With HSE06, we obtain for Cs2NiPdCoS4 (C2/m) a calculated energy gap of 2.25 eV.

Calculations on Cs2SnHgBr6 (R-3) with HSEsol yield a calculated energy gap of 0.68 eV.

With PBEsol, we obtain for V4InSnC2 (P-6m2) a calculated energy gap of 0.00 eV.

Calculations on Y₂Ir₃Ga (R-3m) with optB88-vdW yield a calculated energy gap of 0.00 eV.

With LDA, we obtain for Y₂GaSi₂ (Immm) a calculated energy gap of 0.00 eV.

Calculations on Ta₂Nb₄CN₂ (C2) with BEEF-vdW yield a calculated energy gap of 0.00 eV.

Calculations on SrCu₂O₂ (I4₁/amd) with sX-LDA yield a calculated energy gap of 3.40 eV. As measured, it has an optical gap of 3.3 eV (tetragonal, direct, approximate).

Calculations on TiSi2-type RuAl₂ with HSE06 yield a calculated energy gap of 0.59 eV. Experimentally, RuAl2 (Fddd) has a band gap of 0.3 eV (polycrystal, 95% dense, Arrhenius fit of resistivity above 500 K).

With TPSSh, we obtain for TiAuIn (F-43m) a calculated energy gap of 0.74 eV.

With r2SCAN, we obtain for CsBeBrCl₂ (Cc) (-2.4% axial strain in the [100] direction) a calculated energy gap of 5.87 eV.

Calculations on AlN (P4₂/mnm) with B3PW91 yield a calculated energy gap of 5.61 eV. Measurements on AlN (2H, P63mc) find a band gap of 6.2 eV (300 K).

Calculations on Co₇Ga (Fm-3m) with HSE06 yield a calculated energy gap of 0.00 eV.